{"formula": "Co2Si (dicobalt silicide)", "sg": "P6_3/mmc, hexagonal", "xc": "DFT-r2SCAN", "remark": "doubtful: it includes the strain energy of another functional's geometry", "formation energy from the elements [eV per atom]": -0.2, "expt.": "Co2Si (Pnma): formation enthalpy = -117.2 kJ/mol (298 K)"}
{"formula": "B20 manganese silicide", "xc": "DFT-r2SCAN", "mean density of states in a window of roughly ±0.2 eV centred on EF [states/eV per atom]": 0.394, "spin polarization P close to the Fermi level [%]": -6.13, "largest local magnetic moment (spin contribution) [μ_B]": 2.157, "expt.": "ordered moment = 0.4 μB (cubic B20, for Mn, helimagnetic ordered state)"}
{"formula": "CdAl2O4 (cadmium aluminum oxide)", "sg": "R3m, rhombohedral", "xc": "DFT-PBEsol", "electron effective mass m* [m_e]": 0.31}
{"formula": "Sn3HfF10", "sg": "Pmmm, orthorhombic", "case": "at a pressure of 6 GPa", "xc": "PET-OMAD-S (machine-learned potential)", "mean atomic volume [Å³/atom]": 13}
{"formula": "NbMoS3Se", "sg": "P3m1, trigonal", "xc": "PBE+D3(BJ)", "crystallographic density Dx [g/cm3]": 5.455, "average distance from each atom to its closest neighbor [angstrom]": 2.453, "lattice constant a [angstrom]": 3.256, "lattice parameter c [angstrom]": 12.07, "average distance from the Nb site to its 6 nearest neighbors [angstrom]": 2.455}
{"formula": "Nb4CN3", "sg": "P-3m1, trigonal", "xc": "DFT-r2SCAN", "mean density of states in a window of roughly ±0.2 eV centred on EF [states/eV per atom]": 0.280}
{"formula": "Y2ZrN2S2", "sg": "P-6m2, hexagonal", "xc": "DFT-PBE", "lattice constant a [angstrom]": 3.611, "lattice parameter c [angstrom]": 11.72, "crystallographic density Dx [g/cm3]": 4.534, "average distance from each atom to its closest neighbor [angstrom]": 2.461}
{"formula": "PdS2", "sg": "Pbca", "case": "-2.4% biaxial strain in the (001) plane", "xc": "PBE+D3(BJ)", "lattice constant a [angstrom]": 5.378, "length of lattice vector b [angstrom]": 5.442, "lattice parameter c [angstrom]": 7.475, "crystallographic density Dx [g/cm3]": 5.178, "average distance from each atom to its closest neighbor [angstrom]": 2.155, "shortest center-to-vertex distance in the Pd coordination polyhedron [angstrom]": 2.303, "expt.": "PdS2 (Pbca): a = 5.46, b = 5.541, c = 7.531 Å (diffraction, on the paper's own axes); unstrained PdS2 (orthorhombic, Pbca): density = 4.71 g/cm³"}
{"formula": "Fe3Co2Mn", "sg": "P4/mmm, tetragonal", "case": "under biaxial strain of -1% in the (001) plane", "xc": "DFT-PBE", "lattice constant a [angstrom]": 2.803, "lattice parameter c [angstrom]": 8.635, "crystallographic density Dx [g/cm3]": 8.332, "average distance from each atom to its closest neighbor [angstrom]": 2.445, "shortest center-to-vertex distance in the Mn coordination polyhedron [angstrom]": 2.443, "longest Mn bond length in the first coordination shell [angstrom]": 2.443}
{"formula": "BCT-zinc monoxide", "xc": "PBE+D3(BJ)", "E − EZB [meV atom⁻¹]": 27.35}
{"formula": "AuScF4", "sg": "Cmmm, orthorhombic", "xc": "B3LYP", "calculated Eg [eV]": 2.9}
{"formula": "InAl3O6", "sg": "C2/m, monoclinic", "xc": "MACE-MPA-0 (machine-learned potential)", "G_VRH [GPa]": 80.86, "Young's modulus (Voigt–Reuss–Hill average) [GPa]": 204.4, "isotropic Poisson ratio (VRH)": 0.264, "polycrystalline longitudinal elastic wave velocity vl [km s⁻¹]": 7.589, "transverse sound velocity vt of the polycrystalline aggregate [km s⁻¹]": 4.299, "Debye temperature ΘD from the average sound velocity [K]": 638.5}
{"formula": "RuNi2AgAl4", "sg": "R-3m, rhombohedral", "case": "under biaxial strain of +3.6% in the (0001) plane", "xc": "PET-OMat-S (machine-learned potential)", "mean atomic volume [Å³/atom]": 14}
{"formula": "Ru2Co3AgAl6", "sg": "P-3m1, trigonal", "xc": "DFT-PBEsol", "remark": "doubtful: it includes the strain energy of another functional's geometry", "formation energy from the elements [eV per atom]": -0.5}
{"formula": "Cr3Hf2ZrN6", "sg": "Amm2, orthorhombic", "case": "at a pressure of 8 GPa", "xc": "DFT-PBEsol", "mean atomic volume [Å³/atom]": 10}
{"formula": "Li2ZrMoO6", "sg": "R3, rhombohedral", "xc": "DFT-PBEsol", "remark": "doubtful", "orientationally averaged effective hole mass (harmonic average) [m_e]": 2.025}
{"formula": "WSSe", "case": "2D sheet", "xc": "PBE+SOC", "remark": "doubtful", "electron affinity [eV]": 4.1}
{"formula": "WMoO2S2", "sg": "P-6m2", "case": "at 4 GPa", "xc": "PBE+D3(BJ)", "remark": "without LO-TO splitting", "ω_max(Γ) [1/cm]": 678}
{"formula": "MgCoAu", "sg": "Amm2, orthorhombic", "case": "at a pressure of 5 GPa", "xc": "DFT-PBE", "magnetic moment per atom [μB per atom]": 0.5}
{"formula": "NaLiGa2Te4", "sg": "P-42_1m, tetragonal", "xc": "PET-MAD-S 1.6 (machine-learned potential)", "remark": "doubtful: it relaxed to a cell whose proportions differ from the given one's by over 8%", "B0 [GPa]": 26}
{"formula": "Cr3Fe3Ge2", "sg": "P-6m2, hexagonal", "xc": "DFT-PBE", "formation energy from the elements [eV per atom]": 0.0}
{"formula": "Sn2CGe", "sg": "R3m", "xc": "PET-MAD-S 1.6 (machine-learned potential)", "softest optical mode frequency at q = 0 (negative if unstable) [1/cm]": 32.08}
{"formula": "MoMnP2", "sg": "P-3m1, trigonal", "xc": "DFT-PBE", "mean density of states in a window of roughly ±0.2 eV centred on EF [states/eV per atom]": 0.527, "average electron speed at the Fermi level [10⁵ m/s]": 3.736, "spin polarization P close to the Fermi level [%]": 0.49, "largest local magnetic moment (spin contribution) [μ_B]": 1.765}
{"formula": "CrTi2TaC4", "sg": "Cmmm", "case": "+2% uniaxial strain along [001]", "xc": "DFT-PBE", "longest Cr bond length in the first coordination shell [angstrom]": 2.144, "strain averaged over the two transverse directions [%]": -0.403}